Relaxed structures from a DFT study of Rh on B's site in BP (F-43m)

They can include metastable forms and reference structures, such as a clean host or a free molecule. Learned potentials proposed many of the starting structures, and made any amorphous part.

A periodic cell (B26P27Rh), relaxed in r2SCAN with forces of up to 0.17 eV/Å left:
54
Lattice="-6.8043 0 6.8043 0 6.8043 6.8043 -6.8043 6.8043 0" pbc="T T T"
B -2.348 2.352 0.046
B -4.456 4.456 0.046
B -2.258 0.003 2.26
B -4.549 2.256 2.316
B -6.803 4.547 2.259
B -2.254 4.55 2.316
B -4.546 6.803 2.258
P -3.401 3.403 3.422
P -5.675 5.676 3.393
P -7.932 7.934 3.393
B -6.835 2.317 4.542
B -9.067 4.542 4.545
B -4.545 4.547 4.548
B -11.303 6.78 4.547
B -6.803 6.805 4.542
B -2.304 6.831 4.546
B -9.062 9.063 4.547
B -4.54 9.068 4.545
B -6.772 11.292 4.542
P -5.682 3.417 5.673
P -7.934 5.676 5.672
P -3.414 5.683 5.673
P -10.192 7.927 5.673
P -5.673 7.935 5.672
P -7.924 10.192 5.672
B -4.535 2.271 6.783
B -6.808 4.547 6.825
B -2.268 4.534 6.783
B -9.064 6.8 6.825
B -4.542 6.81 6.825
B -6.799 9.064 6.825
P -10.205 10.208 7.932
P -7.945 3.42 7.952
P -10.19 5.662 7.952
P -5.674 5.677 7.954
P -7.933 7.934 7.954
P -3.416 7.948 7.953
P -12.447 7.969 7.956
P -5.661 10.191 7.952
P -7.964 12.445 7.957
B -6.803 2.259 9.063
B -6.803 6.805 9.109
B -9.074 9.078 9.077
B -11.337 11.337 9.077
P -10.224 7.941 10.189
P -12.472 10.182 10.185
P -7.938 10.233 10.184
P -10.188 12.472 10.191
P -7.919 5.684 10.256
P -5.687 7.926 10.256
P -8.184 8.199 12.411
P -12.236 12.222 12.417
P -10.207 10.209 12.471
Rh -6.808 6.807 13.297

A periodic cell (B26P27Rh, charge +2), relaxed in r2SCAN:
54
Lattice="-6.8043 0 6.8043 0 6.8043 6.8043 -6.8043 6.8043 0" pbc="T T T"
Rh -6.803 6.805 0.086
B -2.295 0.03 2.285
B -0.022 2.299 2.29
B -6.783 4.504 2.288
B -4.507 6.772 2.287
P -3.402 3.401 3.389
P -5.678 5.673 3.402
P -7.93 7.933 3.402
B -4.53 0.03 4.519
B -6.78 2.272 4.519
B -2.267 2.267 4.527
B -9.071 4.533 4.542
B -4.538 4.535 4.527
B -0.023 4.531 4.52
B -6.804 6.803 4.536
B -2.273 6.773 4.519
B -4.536 9.074 4.543
P -5.677 3.416 5.659
P -7.936 5.671 5.661
P -3.42 5.675 5.657
P -10.188 7.932 5.658
P -5.671 7.936 5.661
P -7.93 10.19 5.657
B -4.509 2.293 6.759
B -6.804 4.541 6.8
B -2.295 4.508 6.757
B -9.068 6.801 6.8
B -4.539 6.806 6.799
B -6.803 9.066 6.799
P -7.938 3.411 7.917
P -10.196 5.665 7.916
P -5.673 5.675 7.923
P -7.934 7.932 7.923
P -3.411 7.942 7.916
P -5.669 10.196 7.917
P -10.206 10.206 7.96
P -12.309 8.103 8.084
P -8.097 12.313 8.082
B -9.074 4.532 9.063
B -4.546 4.547 9.071
B -6.804 6.804 9.062
B -9.06 9.061 9.071
B -4.533 9.076 9.063
P -7.936 5.668 10.178
P -5.671 7.939 10.178
P -10.196 7.952 10.21
P -12.463 10.218 10.21
P -7.949 10.194 10.21
P -10.214 12.46 10.21
P -8.042 8.041 12.356
P -12.37 12.372 12.356
P -10.206 10.206 12.468
B -9.089 9.089 13.601
B -11.323 11.322 13.601

A periodic cell (B26P27Rh, charge -2), relaxed in r2SCAN with forces of up to 0.26 eV/Å left:
54
Lattice="-6.8043 0 6.8043 0 6.8043 6.8043 -6.8043 6.8043 0" pbc="T T T"
B -4.566 6.806 2.273
B -6.807 9.05 2.276
P -3.411 3.394 3.399
P -5.683 5.664 3.399
P -7.945 7.928 3.399
B -6.813 6.797 4.55
B -2.315 6.812 4.509
B -4.543 9.067 4.545
B -6.797 11.293 4.509
B -4.546 4.529 4.552
B -9.082 9.063 4.552
P -5.685 3.387 5.666
P -7.951 5.66 5.671
P -3.403 5.669 5.668
P -10.226 7.924 5.668
P -5.674 7.934 5.671
P -7.942 10.205 5.667
B -6.815 4.525 6.815
B -9.087 6.794 6.816
B -4.54 6.799 6.817
B -11.367 9.051 6.815
B -6.811 9.068 6.816
B -2.313 9.105 6.811
B -9.063 11.348 6.813
B -4.51 11.293 6.811
P -7.952 3.379 7.938
P -10.235 5.658 7.936
P -5.679 5.663 7.944
P -7.948 7.93 7.944
P -3.393 7.935 7.936
P -10.214 10.2 7.936
P -5.675 10.213 7.938
P -12.499 7.927 7.985
P -7.931 12.472 7.985
B -9.071 4.542 9.072
B -6.813 6.796 9.094
B -9.082 9.067 9.085
B -4.556 9.051 9.073
B -11.348 11.331 9.085
B -6.821 11.347 9.079
B -9.061 13.591 9.077
P -7.954 5.658 10.222
P -10.231 7.921 10.192
P -5.673 7.935 10.223
P -12.494 10.184 10.195
P -7.937 10.214 10.195
P -10.199 12.477 10.191
B -6.83 9.105 11.313
B -11.311 13.584 11.313
B -9.083 11.331 11.35
P -8.166 8.16 12.308
P -12.266 12.238 12.309
P -10.215 10.199 12.492
Rh -6.813 6.798 13.328

A periodic cell (B26P27Rh, charge -1, atomic moments summing to 0.6 μB), relaxed in r2SCAN with forces of up to 0.22 eV/Å left:
54
Lattice="-6.8043 0 6.8043 0 6.8043 6.8043 -6.8043 6.8043 0" pbc="T T T"
B -2.321 2.327 0.019
B -4.482 4.481 0.018
B -6.807 4.55 2.267
B -9.056 6.802 2.266
B -4.55 6.809 2.268
B -6.801 9.063 2.27
P -3.402 3.404 3.407
P -5.672 5.673 3.399
P -7.936 7.938 3.4
B -6.828 2.314 4.52
B -9.073 4.537 4.543
B -11.301 6.784 4.521
B -6.804 6.805 4.545
B -2.306 6.828 4.52
B -9.069 9.071 4.55
B -4.535 9.074 4.544
B -6.78 11.298 4.519
B -4.537 4.542 4.55
P -5.679 3.406 5.667
P -7.939 5.671 5.669
P -3.401 5.682 5.669
P -10.205 7.93 5.668
P -5.669 7.94 5.669
P -7.928 10.206 5.668
B -4.544 2.264 6.798
B -6.806 4.54 6.817
B -2.258 4.544 6.799
B -9.071 6.802 6.817
B -4.536 6.809 6.817
B -6.801 9.071 6.817
P -7.943 3.403 7.941
P -10.209 5.666 7.94
P -5.67 5.673 7.947
P -7.937 7.938 7.947
P -3.398 7.945 7.94
P -10.206 10.208 7.934
P -5.665 10.209 7.941
P -12.464 7.958 7.98
P -7.943 12.464 7.974
B -9.062 4.549 9.09
B -6.803 6.806 9.097
B -9.073 9.078 9.081
B -4.545 9.062 9.09
B -11.337 11.34 9.081
P -7.933 5.676 10.232
P -10.225 7.935 10.188
P -5.675 7.936 10.233
P -12.479 10.187 10.187
P -7.93 10.23 10.187
P -10.186 12.483 10.188
P -8.163 8.177 12.355
P -12.25 12.24 12.356
P -10.206 10.208 12.487
Rh -6.809 6.801 13.322

A periodic cell (B63P64Rh), relaxed in r2SCAN:
128
Lattice="-9.0723 0 9.0723 0 9.0723 9.0723 -9.0723 9.0723 0" pbc="T T T"
B -2.273 0.007 2.271
B -2.26 4.509 2.256
B -9.065 6.808 2.271
B -4.525 6.789 2.267
B -9.05 11.349 2.31
B -6.689 9.055 2.381
P -3.4 3.388 3.397
P -5.668 5.661 3.402
P -7.923 7.933 3.418
P -10.197 10.201 3.409
B -4.536 0.005 4.534
B -4.536 4.523 4.533
B -11.339 6.809 4.532
B -6.803 6.789 4.545
B -2.269 6.788 4.521
B -9.066 9.066 4.542
B -4.537 9.062 4.534
B -11.336 11.334 4.537
B -6.796 11.341 4.546
B -9.07 13.617 4.546
P -5.673 3.388 5.669
P -7.939 5.655 5.674
P -3.404 5.66 5.665
P -10.203 7.933 5.671
P -5.672 7.931 5.67
P -12.472 10.204 5.671
P -7.937 10.205 5.673
P -10.205 12.474 5.67
B -2.382 9.054 6.686
B -6.8 0.007 6.796
B -6.813 4.509 6.81
B -2.267 4.535 6.804
B -13.61 6.808 6.803
B -9.072 6.795 6.804
B -4.547 6.788 6.8
B -11.338 9.069 6.804
B -6.806 9.067 6.803
B -13.606 11.334 6.807
B -9.072 11.341 6.804
B -4.549 11.34 6.793
P -7.951 3.367 7.947
P -10.205 5.659 7.936
P -5.677 5.654 7.936
P -12.47 7.934 7.939
P -7.939 7.931 7.936
P -3.42 7.932 7.921
P -14.734 10.2 7.945
P -10.205 10.205 7.937
P -5.676 10.205 7.934
P -12.472 12.473 7.938
P -7.939 12.477 7.937
P -10.206 14.744 7.936
B -2.312 11.348 9.047
Rh -9.076 0.272 9.07
B -9.072 4.517 9.069
B -15.873 6.809 9.077
B -11.338 6.795 9.07
B -6.807 6.794 9.069
B -2.272 6.808 9.063
B -13.601 9.066 9.076
B -9.073 9.068 9.069
B -4.544 9.066 9.063
B -15.834 11.348 9.091
B -11.338 11.341 9.071
B -6.807 11.34 9.069
B -13.597 13.616 9.072
B -9.072 13.611 9.07
B -4.548 13.617 9.068
P -10.193 3.367 10.191
P -12.468 5.655 10.202
P -7.939 5.659 10.202
P -14.725 7.933 10.218
P -10.206 7.931 10.202
P -5.674 7.933 10.2
P -12.469 10.205 10.205
P -7.94 10.204 10.202
P -3.411 10.2 10.194
P -14.715 12.492 10.211
P -10.205 12.477 10.203
P -5.673 12.473 10.202
P -12.474 14.748 10.2
P -7.938 14.744 10.204
P -10.242 16.967 10.242
P -16.764 10.279 10.45
B -9.073 6.794 11.334
B -4.535 6.808 11.336
B -11.339 9.066 11.335
B -6.807 9.069 11.335
B -13.595 11.341 11.346
B -9.073 11.34 11.335
B -4.539 11.334 11.333
B -15.872 13.61 11.342
B -11.335 13.62 11.332
B -6.805 13.607 11.336
P -10.205 5.654 12.464
P -12.473 7.931 12.47
P -7.941 7.933 12.467
P -14.69 10.202 12.524
P -10.208 10.205 12.465
P -5.673 10.203 12.468
P -17.003 12.493 12.5
P -12.469 12.485 12.466
P -7.94 12.474 12.469
P -14.741 14.746 12.473
P -10.203 14.748 12.472
P -12.479 17.013 12.476
B -6.806 6.808 13.607
B -9.079 9.066 13.597
B -11.349 11.34 13.593
B -6.809 11.334 13.602
B -13.608 13.613 13.606
B -9.074 13.617 13.594
P -10.221 7.932 14.721
P -12.526 10.201 14.687
P -7.947 10.2 14.729
P -14.748 12.485 14.745
P -10.214 12.493 14.711
P -17.014 14.749 14.741
P -12.476 14.747 14.738
P -14.738 17.012 14.736
B -9.094 11.349 15.828
B -9.079 6.809 15.87
B -15.882 13.62 15.879
B -11.345 13.61 15.869
P -10.45 10.279 16.76
P -12.502 12.493 17
P -14.743 14.749 17.012
P -16.976 16.97 16.973

A periodic cell (B63P64Rh, charge +2), relaxed in r2SCAN with forces of up to 0.18 eV/Å left:
128
Lattice="-9.0723 0 9.0723 0 9.0723 9.0723 -9.0723 9.0723 0" pbc="T T T"
B -2.295 2.296 0.016
B -4.536 4.535 0.016
B -6.777 6.778 0.016
B -2.291 0.017 2.291
B -4.54 2.27 2.272
B -0.017 2.296 2.294
B -6.803 4.533 2.272
B -2.271 4.541 2.272
B -9.057 6.779 2.295
B -4.534 6.803 2.272
B -6.775 9.059 2.297
P -3.401 3.401 3.402
P -5.672 5.671 3.402
P -7.941 7.941 3.419
P -10.206 10.205 3.417
B -4.535 0.012 4.536
B -6.801 2.272 4.534
B -2.271 2.271 4.541
B -9.06 4.537 4.537
B -4.536 4.536 4.534
B -0.014 4.535 4.536
B -11.34 6.804 4.54
B -6.802 6.803 4.539
B -2.272 6.801 4.534
B -9.074 9.074 4.545
B -4.537 9.059 4.537
B -6.805 11.341 4.541
P -5.669 3.403 5.67
P -7.937 5.673 5.674
P -3.404 5.669 5.671
P -10.208 7.937 5.675
P -5.673 7.937 5.675
P -12.473 10.205 5.672
P -7.938 10.208 5.676
P -10.207 12.473 5.673
B -6.778 0.015 6.778
B -9.057 2.298 6.775
B -4.533 2.271 6.802
B -11.34 4.541 6.806
B -6.801 4.54 6.802
B -2.272 4.534 6.802
B -13.604 6.805 6.806
B -9.071 6.806 6.805
B -4.539 6.801 6.803
B -0.016 6.776 6.774
B -11.34 9.074 6.805
B -6.806 9.072 6.806
B -2.3 9.058 6.773
B -9.076 11.339 6.806
B -4.541 11.34 6.806
B -6.805 13.604 6.806
P -7.939 3.417 7.939
P -10.206 5.676 7.938
P -5.672 5.671 7.94
P -12.469 7.937 7.937
P -7.939 7.939 7.94
P -3.419 7.94 7.941
P -14.729 10.205 7.939
P -10.206 10.204 7.94
P -5.676 10.207 7.939
P -12.474 12.473 7.94
P -7.938 12.468 7.937
P -10.204 14.726 7.941
B -6.778 2.296 9.057
B -9.072 4.544 9.072
B -4.537 4.536 9.062
B -11.339 6.806 9.074
B -6.805 6.805 9.071
B -2.295 6.779 9.056
B -13.6 9.074 9.07
B -9.073 9.072 9.073
B -4.546 9.073 9.074
B -11.34 11.341 9.07
B -6.806 11.339 9.075
B -9.073 13.599 9.072
P -10.206 3.418 10.205
P -12.471 5.674 10.207
P -7.938 5.675 10.207
P -14.725 7.941 10.203
P -10.205 7.94 10.206
P -5.676 7.936 10.208
P -12.47 10.208 10.207
P -7.94 10.204 10.207
P -3.418 10.205 10.206
P -14.724 12.493 10.215
P -10.208 12.469 10.208
P -5.673 12.471 10.208
P -12.494 14.723 10.214
P -7.941 14.725 10.203
P -16.881 10.337 10.337
P -10.338 16.878 10.337
B -6.805 4.54 11.339
B -9.074 6.805 11.339
B -4.539 6.805 11.339
B -11.34 9.072 11.339
B -6.805 9.073 11.34
B -13.604 11.341 11.34
B -9.071 11.341 11.34
B -11.339 13.607 11.339
P -10.206 5.673 12.473
P -12.471 7.938 12.472
P -7.937 7.937 12.469
P -14.722 10.217 12.495
P -10.206 10.207 12.469
P -5.672 10.204 12.474
P -17.001 12.493 12.493
P -12.473 12.476 12.474
P -7.939 12.472 12.474
P -14.743 14.743 12.473
P -10.214 14.723 12.495
P -12.492 17.002 12.492
B -6.805 6.805 13.604
B -9.071 9.073 13.599
B -11.339 11.34 13.604
B -13.608 13.61 13.607
P -10.204 7.94 14.725
P -12.496 10.218 14.721
P -7.939 10.204 14.728
P -14.741 12.476 14.742
P -10.217 12.495 14.723
P -16.999 14.72 14.72
P -12.474 14.742 14.743
P -14.722 16.999 14.722
P -10.338 10.337 16.878
P -16.876 16.874 16.874
P -12.494 12.494 17.001
P -14.721 14.721 17.002
Rh -9.068 9.07 18.133

A periodic cell (B63P64Rh, charge -1, atomic moments summing to 0.6 μB), relaxed in r2SCAN with forces of up to 0.14 eV/Å left:
128
Lattice="-9.0723 0 9.0723 0 9.0723 9.0723 -9.0723 9.0723 0" pbc="T T T"
B -4.532 6.795 2.262
B -9.053 11.362 2.311
B -6.716 9.067 2.352
P -3.398 3.391 3.395
P -5.668 5.662 3.4
P -7.927 7.934 3.402
P -10.199 10.201 3.396
B -4.535 4.526 4.533
B -6.806 6.795 4.538
B -2.266 6.795 4.529
B -9.068 9.067 4.532
B -4.539 9.068 4.531
B -11.334 11.332 4.532
B -6.801 11.339 4.538
P -5.672 3.392 5.671
P -7.939 5.661 5.671
P -3.403 5.662 5.667
P -10.205 7.936 5.667
P -5.67 7.932 5.667
P -12.475 10.205 5.667
P -7.938 10.202 5.668
P -10.204 12.473 5.666
B -6.812 4.521 6.81
B -9.073 6.799 6.802
B -4.54 6.796 6.804
B -11.341 9.069 6.801
B -6.805 9.067 6.802
B -13.609 11.333 6.807
B -9.071 11.338 6.801
B -4.544 11.341 6.796
B -11.338 13.603 6.803
B -6.806 13.611 6.805
B -9.07 15.867 6.797
P -7.945 3.373 7.941
P -10.204 5.662 7.937
P -5.672 5.661 7.936
P -12.474 7.936 7.938
P -7.938 7.933 7.935
P -3.403 7.935 7.924
P -14.745 10.201 7.942
P -10.206 10.204 7.936
P -5.67 10.202 7.934
P -12.475 12.475 7.937
P -7.938 12.471 7.936
P -10.205 14.738 7.935
Rh -9.088 0.247 9.064
B -9.072 4.519 9.068
B -11.339 6.798 9.069
B -6.805 6.799 9.069
B -13.608 9.068 9.073
B -9.072 9.069 9.07
B -4.534 9.067 9.064
B -11.34 11.338 9.07
B -6.803 11.337 9.069
B -15.832 11.361 9.086
B -13.595 13.62 9.075
B -9.072 13.604 9.069
B -11.343 15.865 9.071
B -6.802 15.868 9.069
P -10.198 3.372 10.195
P -12.471 5.66 10.203
P -7.94 5.662 10.2
P -14.739 7.935 10.213
P -10.206 7.932 10.205
P -5.668 7.935 10.201
P -12.473 10.203 10.204
P -7.936 10.203 10.204
P -3.396 10.201 10.193
P -14.717 12.495 10.202
P -10.205 12.472 10.203
P -5.668 12.473 10.201
P -12.474 14.744 10.198
P -7.938 14.737 10.204
P -10.227 16.942 10.229
P -16.788 10.32 10.425
B -11.331 4.519 11.328
B -6.802 4.538 11.339
B -9.071 6.797 11.337
B -4.533 6.805 11.337
B -11.34 9.068 11.337
B -6.802 9.069 11.338
B -13.602 11.341 11.341
B -9.072 11.338 11.337
B -4.533 11.331 11.33
B -11.338 13.612 11.334
B -6.805 13.602 11.335
B -9.073 15.863 11.343
B -11.335 18.137 11.333
P -10.206 5.661 12.468
P -12.474 7.931 12.471
P -7.94 7.936 12.472
P -14.702 10.197 12.51
P -10.206 10.202 12.47
P -5.669 10.205 12.471
P -17.011 12.498 12.498
P -12.471 12.478 12.468
P -7.939 12.474 12.472
P -14.744 14.745 12.472
P -10.201 14.743 12.47
P -12.475 17.014 12.473
B -6.805 6.806 13.609
B -9.076 9.068 13.606
B -4.536 9.071 13.606
B -11.345 11.34 13.598
B -6.809 11.333 13.606
B -18.14 13.621 13.62
B -13.608 13.611 13.604
B -9.077 13.623 13.59
B -11.339 15.878 13.602
P -10.216 7.933 14.736
P -12.518 10.198 14.695
P -7.944 10.202 14.742
P -14.747 12.477 14.739
P -10.206 12.5 14.709
P -17.014 14.743 14.741
P -12.474 14.746 14.738
P -14.74 17.011 14.74
B -11.43 9.067 15.779
B -9.09 11.368 15.821
B -11.343 13.611 15.87
B -13.61 15.876 15.876
B -15.881 18.138 15.877
P -10.434 10.334 16.766
P -12.502 12.497 17.006
P -14.745 14.745 17.013
P -16.99 16.953 16.986
B -11.384 11.364 18.121
B -13.623 13.622 18.136

A periodic cell (B63P64Rh, charge +1, atomic moments summing to 0.6 μB), relaxed in r2SCAN:
128
Lattice="-9.0723 0 9.0723 0 9.0723 9.0723 -9.0723 9.0723 0" pbc="T T T"
B -2.315 2.315 0.003
B -4.543 4.543 0.004
B -6.774 6.772 0.01
B -2.283 0.002 2.285
B -0.004 2.282 2.284
B -6.798 4.528 2.269
B -9.057 6.767 2.298
B -4.53 6.799 2.268
B -6.768 9.058 2.298
P -3.399 3.399 3.399
P -5.668 5.666 3.401
P -7.936 7.934 3.413
P -10.201 10.2 3.408
B -4.535 0.007 4.534
B -2.266 2.267 4.534
B -9.064 4.543 4.526
B -4.534 4.533 4.535
B -0.007 4.537 4.534
B -11.338 6.806 4.535
B -6.8 6.8 4.538
B -9.069 9.069 4.539
B -4.542 9.065 4.526
B -6.804 11.339 4.535
P -5.67 3.399 5.669
P -7.937 5.67 5.669
P -3.4 5.669 5.669
P -10.204 7.936 5.671
P -5.67 7.936 5.67
P -12.471 10.205 5.67
P -7.936 10.204 5.67
P -10.205 12.471 5.669
B -9.063 2.317 6.749
B -2.317 9.064 6.749
B -6.785 0.004 6.786
B -4.534 2.267 6.801
B -11.343 4.544 6.798
B -6.802 4.536 6.802
B -2.268 4.532 6.8
B -13.606 6.806 6.802
B -9.07 6.803 6.803
B -4.535 6.803 6.802
B -0.007 6.785 6.788
B -11.338 9.072 6.802
B -6.803 9.072 6.802
B -9.071 11.339 6.802
B -4.544 11.344 6.798
B -6.805 13.607 6.802
P -7.94 3.406 7.937
P -10.206 5.671 7.935
P -5.67 5.671 7.935
P -12.469 7.936 7.936
P -7.937 7.937 7.935
P -3.407 7.939 7.937
P -14.732 10.201 7.939
P -10.204 10.205 7.937
P -5.671 10.206 7.935
P -12.472 12.471 7.936
P -7.937 12.47 7.936
P -10.203 14.729 7.938
B -6.78 2.284 9.064
B -9.072 4.537 9.068
B -4.535 4.537 9.062
B -11.338 6.803 9.07
B -6.804 6.804 9.069
B -2.283 6.78 9.063
B -13.601 9.069 9.07
B -9.071 9.071 9.069
B -4.538 9.072 9.069
B -11.339 11.339 9.07
B -6.803 11.339 9.07
B -9.07 13.602 9.071
P -10.203 3.406 10.199
P -12.471 5.668 10.203
P -7.939 5.671 10.203
P -14.727 7.933 10.205
P -10.205 7.937 10.203
P -5.672 7.938 10.203
P -12.47 10.204 10.204
P -7.938 10.205 10.203
P -3.405 10.203 10.199
P -14.726 12.489 10.207
P -10.204 12.47 10.204
P -5.668 12.47 10.204
P -12.488 14.727 10.208
P -7.934 14.725 10.206
P -16.879 10.289 10.327
P -10.288 16.881 10.324
B -11.339 4.535 11.338
B -6.804 4.539 11.336
B -9.072 6.804 11.336
B -4.538 6.805 11.336
B -11.338 9.071 11.337
B -6.804 9.073 11.337
B -13.605 11.339 11.335
B -9.071 11.339 11.338
B -4.533 11.338 11.338
B -11.339 13.606 11.335
P -10.206 5.67 12.47
P -12.471 7.936 12.471
P -7.939 7.937 12.469
P -14.725 10.209 12.487
P -10.206 10.205 12.469
P -5.67 10.206 12.47
P -17.004 12.487 12.485
P -12.475 12.475 12.467
P -7.937 12.471 12.472
P -14.742 14.742 12.472
P -10.21 14.724 12.487
P -12.488 17.004 12.486
B -11.339 6.802 13.605
B -6.805 6.806 13.603
B -9.072 9.072 13.601
B -11.342 11.343 13.595
B -6.802 11.339 13.605
B -13.608 13.609 13.604
P -10.204 7.939 14.731
P -12.505 10.212 14.708
P -7.941 10.204 14.733
P -14.746 12.476 14.737
P -10.212 12.505 14.707
P -17.004 14.729 14.727
P -12.476 14.746 14.737
P -14.729 17.005 14.726
P -10.403 10.403 16.801
P -16.898 16.897 16.932
P -12.505 12.505 17
P -14.727 14.727 17.003
Rh -9.14 9.144 18.089

A periodic cell (B26P27Rh, charge +2), relaxed in HSE06 with forces of up to 0.11 eV/Å left:
54
Lattice="-6.8043 0 6.8043 0 6.8043 6.8043 -6.8043 6.8043 0" pbc="T T T"
Rh -6.803 6.805 0.086
B -2.295 0.03 2.285
B -0.022 2.299 2.29
B -6.783 4.504 2.288
B -4.507 6.772 2.287
P -3.402 3.401 3.389
P -5.678 5.673 3.402
P -7.93 7.933 3.402
B -4.53 0.03 4.519
B -6.78 2.272 4.519
B -2.267 2.267 4.527
B -9.071 4.533 4.542
B -4.538 4.535 4.527
B -0.023 4.531 4.52
B -6.804 6.803 4.536
B -2.273 6.773 4.519
B -4.536 9.074 4.543
P -5.677 3.416 5.659
P -7.936 5.671 5.661
P -3.42 5.675 5.657
P -10.188 7.932 5.658
P -5.671 7.936 5.661
P -7.93 10.19 5.657
B -4.509 2.293 6.759
B -6.804 4.541 6.8
B -2.295 4.508 6.757
B -9.068 6.801 6.8
B -4.539 6.806 6.799
B -6.803 9.066 6.799
P -7.938 3.411 7.917
P -10.196 5.665 7.916
P -5.673 5.675 7.923
P -7.934 7.932 7.923
P -3.411 7.942 7.916
P -5.669 10.196 7.917
P -10.206 10.206 7.96
P -12.309 8.103 8.084
P -8.097 12.313 8.082
B -9.074 4.532 9.063
B -4.546 4.547 9.071
B -6.804 6.804 9.062
B -9.06 9.061 9.071
B -4.533 9.076 9.063
P -7.936 5.668 10.178
P -5.671 7.939 10.178
P -10.196 7.952 10.21
P -12.463 10.218 10.21
P -7.949 10.194 10.21
P -10.214 12.46 10.21
P -8.042 8.041 12.356
P -12.37 12.372 12.356
P -10.206 10.206 12.468
B -9.089 9.089 13.601
B -11.323 11.322 13.601

A periodic cell (B26P27Rh), relaxed in HSE06 with forces of up to 0.26 eV/Å left:
54
Lattice="-6.8043 0 6.8043 0 6.8043 6.8043 -6.8043 6.8043 0" pbc="T T T"
B -2.348 2.352 0.047
B -4.454 4.454 0.047
B -2.256 0.003 2.257
B -4.549 2.256 2.317
B -6.804 4.547 2.257
B -2.254 4.551 2.317
B -4.547 6.803 2.258
P -3.401 3.403 3.422
P -5.676 5.676 3.393
P -7.932 7.934 3.393
B -6.838 2.318 4.543
B -9.069 4.541 4.545
B -4.544 4.547 4.547
B -11.304 6.775 4.548
B -6.804 6.806 4.542
B -2.304 6.835 4.548
B -9.063 9.063 4.548
B -4.539 9.07 4.544
B -6.768 11.294 4.544
P -5.682 3.419 5.672
P -7.936 5.675 5.671
P -3.414 5.683 5.673
P -10.194 7.926 5.673
P -5.671 7.936 5.672
P -7.925 10.192 5.672
B -4.538 2.269 6.784
B -6.809 4.547 6.824
B -2.265 4.537 6.785
B -9.064 6.8 6.824
B -4.542 6.811 6.824
B -6.799 9.064 6.824
P -10.206 10.207 7.93
P -7.946 3.421 7.952
P -10.19 5.662 7.952
P -5.673 5.676 7.952
P -7.934 7.934 7.953
P -3.417 7.949 7.952
P -12.454 7.961 7.95
P -5.661 10.19 7.952
P -7.957 12.453 7.95
B -6.803 2.259 9.062
B -6.803 6.805 9.106
B -9.074 9.078 9.076
B -11.337 11.337 9.077
P -10.224 7.941 10.188
P -12.473 10.183 10.184
P -7.938 10.233 10.183
P -10.187 12.474 10.188
P -7.919 5.686 10.255
P -5.688 7.925 10.255
P -8.174 8.19 12.426
P -12.239 12.227 12.43
P -10.206 10.207 12.477
Rh -6.805 6.808 13.295

A periodic cell (B26P27Rh, charge -1, net moment 1 μB), relaxed in HSE06 with forces of up to 0.34 eV/Å left:
54
Lattice="-6.8043 0 6.8043 0 6.8043 6.8043 -6.8043 6.8043 0" pbc="T T T"
B -2.324 2.33 0.016
B -4.479 4.478 0.017
B -4.544 2.259 2.289
B -6.807 4.544 2.273
B -9.06 6.8 2.27
B -4.548 6.813 2.268
B -6.798 9.066 2.269
P -3.4 3.404 3.409
P -5.674 5.678 3.396
P -7.932 7.936 3.395
B -6.828 2.315 4.519
B -9.069 4.541 4.544
B -4.541 4.543 4.549
B -11.301 6.782 4.521
B -6.803 6.807 4.547
B -9.067 9.068 4.55
B -4.537 9.072 4.543
B -6.778 11.298 4.52
P -5.679 3.404 5.669
P -7.937 5.674 5.673
P -3.4 5.68 5.669
P -10.208 7.931 5.67
P -5.669 7.939 5.673
P -7.929 10.207 5.668
B -4.554 2.254 6.805
B -6.807 4.539 6.818
B -2.248 4.554 6.803
B -9.074 6.803 6.819
B -4.533 6.81 6.818
B -6.8 9.073 6.818
P -7.944 3.402 7.941
P -10.211 5.665 7.941
P -5.672 5.676 7.943
P -7.935 7.937 7.944
P -3.396 7.947 7.941
P -10.205 10.209 7.925
P -5.663 10.209 7.941
P -12.484 7.938 7.976
P -7.932 12.472 7.983
B -9.062 4.549 9.092
B -6.804 6.806 9.096
B -9.075 9.076 9.074
B -11.339 11.338 9.074
P -7.931 5.677 10.234
P -10.222 7.935 10.188
P -5.676 7.934 10.233
P -12.479 10.189 10.187
P -7.935 10.226 10.186
P -10.19 12.478 10.187
B -9.11 6.829 11.326
P -8.159 8.176 12.357
P -12.252 12.241 12.358
P -10.206 10.208 12.48
Rh -6.8 6.811 13.316

A periodic cell (B26P27Rh, charge +1, net moment 1 μB), relaxed in HSE06 with forces of up to 0.12 eV/Å left:
54
Lattice="-6.8043 0 6.8043 0 6.8043 6.8043 -6.8043 6.8043 0" pbc="T T T"
B -2.312 2.318 0.018
B -4.487 4.491 0.018
B -2.277 0.018 2.276
B -4.539 2.266 2.287
B -0.008 2.285 2.277
B -6.791 4.526 2.275
B -2.26 4.543 2.287
B -4.52 6.791 2.277
P -3.399 3.405 3.405
P -5.674 5.677 3.398
P -7.93 7.936 3.398
B -6.805 2.298 4.529
B -9.067 4.54 4.545
B -4.538 4.543 4.538
B -11.315 6.81 4.531
B -6.802 6.807 4.539
B -2.287 6.803 4.532
B -9.064 9.071 4.538
B -4.535 9.074 4.545
B -6.799 11.315 4.529
P -5.678 3.419 5.666
P -7.934 5.676 5.667
P -3.414 5.681 5.667
P -10.189 7.932 5.667
P -5.67 7.938 5.667
P -7.926 10.195 5.666
B -4.521 2.284 6.774
B -6.804 4.546 6.812
B -2.277 4.526 6.775
B -9.064 6.803 6.812
B -4.539 6.81 6.813
B -6.799 9.068 6.813
P -7.939 3.417 7.933
P -10.192 5.667 7.933
P -5.672 5.678 7.939
P -7.932 7.935 7.939
P -3.411 7.946 7.934
P -10.203 10.21 7.945
P -5.664 10.197 7.934
P -12.374 8.04 8.032
P -8.029 12.383 8.028
B -4.538 4.542 9.074
B -6.802 6.807 9.086
B -9.065 9.072 9.074
P -7.926 5.678 10.217
P -5.677 7.935 10.216
P -10.206 7.95 10.201
P -12.465 10.202 10.198
P -7.942 10.216 10.197
P -10.2 12.468 10.2
P -8.113 8.125 12.378
P -12.292 12.291 12.376
P -10.203 10.208 12.474
Rh -6.798 6.808 13.506
